First-principles data

Calculations on V_Ge^{0} in Ge2N8SiZr3 in Imm2 (28 atoms/cell) with PBEsol (remark: doubtful: the cell, or its vacuum, may be too small for this result) yield a theoretical widest gap near the Fermi level of 1.160 eV and a theoretical gap between filled and empty levels of 1.160 eV.
Calculations on Ti2Pd3 in Cmcm with r²SCAN yield a lattice constant a of 14.28 Å, a lattice constant b of 4.693 Å, a lattice constant c of 4.598 Å, a density of 8.946 g/cm³, a mean distance to the nearest neighbour of 2.625 Å and a shortest distance between two atoms of 2.606 Å. Experiment gives it a = 14.33, b = 4.64, c = 4.61 Å (diffraction, on the paper's own axes).
Calculations on a film, in (11-20) orientation, of CoFe6 (~10 Å slab cut parallel to the {321} planes of the cubic parent structure) with LDA yield a theoretical band gap of 0.0 eV.
With PBEsol, we obtain for V_Cd^{0} in Cd2ORb2Se2 in C2/m (28 atoms/cell) (remark: doubtful: the moment doesn't fit the electron count, so bands are partly filled on this k-mesh) a net spin moment of the cell of 1.196 μB and a largest spin moment on one atom of 0.318 μB.
With SevenNet-l3i5 (machine-learned potential), we obtain for AsCoNb4 in P4/mcc a lowest optical phonon at the zone centre (negative if imaginary) of 61.63 cm⁻¹.
Calculations on PSn3Zr5 in P63/mcm with HSE06 yield a density of states within about 0.4 eV of the Fermi level of 0.404 states/eV per atom.
Calculations on Ru_i^{0} in Al3Ga2RuSc3 in P31m (27-atom supercell, elemental reference states) with PBEsol yield a formation energy of 2.1 eV.
With r²SCAN, we obtain for TiTaCo2Al4 in P4mm a lattice constant a of 3.832 Å and a lattice constant c of 7.836 Å.
Calculations on GeNi3PdSi in P3m1 with PET-OMat-S (machine-learned potential) yield a lowest optical phonon at the zone centre (negative if imaginary) of 91.39 cm⁻¹.
Calculations on Fe_Ru in O6Ru2Sr in P-31m (substituted fraction x = 1/6) with PBEsol yield a net spin moment of the cell of 0.005 μB and a largest spin moment on one atom of 1.751 μB.
Calculations on BiPd6Ta in P4/mmm with PBEsol yield a density of states within about 0.4 eV of the Fermi level of 0.555 states/eV per atom.
With HSE06, we obtain for AlGa4In3Sb8 in Cm a theoretical widest gap near the Fermi level of 0.299 eV and a theoretical gap between filled and empty levels of 0.299 eV.
Calculations on Pt_Nb^{0} in NbPtRu2 in P4/mmm (32-atom supercell, elemental reference states) with PET-MAD-S 1.6 (machine-learned potential) yield a formation energy of 2.5 eV.
With PBEsol, we obtain for a neutral Li interstitial in TaNbSi3C5 in P3m1 (40-atom cell) a density of states within about 0.4 eV of the Fermi level of 0.324 states/eV per atom.
Calculations on Ag4Ba2S5SeSn2Te2 in P1 with SevenNet-l3i5+D3(BJ) (machine-learned potential) yield a shear modulus (Hill average) of 11.06 GPa, a Young's modulus (Hill average) of 29.47 GPa, a highest zone-centre vibration of the computed cell of 319.9 cm⁻¹, an energy of mixing from BaAg2SnSe3Te and BaAg2SnS3Te in the P1 structure of 1.951 meV/atom, a Poisson's ratio (Hill average) of 0.332 and a longitudinal speed of sound in a polycrystal of 2.790 km/s.
Calculations on CaCr2O8Sr in C2/m with HSE06 yield a density of 3.365 g/cm³, a mean distance to the nearest neighbour of 1.766 Å, a lattice constant a of 10.69 Å, a lattice constant b of 5.700 Å, a lattice constant c of 7.846 Å and a β of the conventional cell of 132.0 °.
Calculations on O_i^{0} in Ge5NiPt4Ti5 in Cm (45-atom supercell, elemental reference states) with r²SCAN yield a formation energy of -0.5 eV.
Calculations on a (10-10)-oriented Hf2N surface in P-3m1 (film thickness 13.9 Å) with r2SCAN+SOC yield a density of states within about 0.2 eV of the Fermi level of 0.821 states/eV per atom.
Calculations on Sc_Zr in PdSiZr in Pnma (substituted fraction x = 1/8) with HSE06 yield a theoretical gap between filled and empty levels of 0.000 eV.
With optPBE-vdW, we obtain for Sb_Ga^{0} (site 2 of 3) in AsGa3In2Sb4 in Cm (30 atoms/cell) (remark: doubtful) a net spin moment of the cell of 0.445 μB and a largest spin moment on one atom of 0.039 μB.
With PET-OMAD-S (machine-learned potential), we obtain for Ir_Pt^{0} in Ir3LaPt2 in P6/mmm (36-atom supercell, elemental reference states) a formation energy of 0.6 eV.
Calculations on Se_Ta in Ba3O9SrTa2 in P-3m1 (substituted fraction x = 1/4) with BLYP yield a net spin moment of the cell of 1 μB and a largest spin moment on one atom of 0.184 μB.
Calculations on V_Ir^{0} (site 1 of 2) in CuFeGa2Hf2Ir2 in P-4m2 (32-atom supercell, elemental reference states) with PBEsol yield a formation energy of 1.5 eV.
With PBEsol, we obtain for SSe5Sn5 in C2/m a formation energy of -0.4 eV/atom.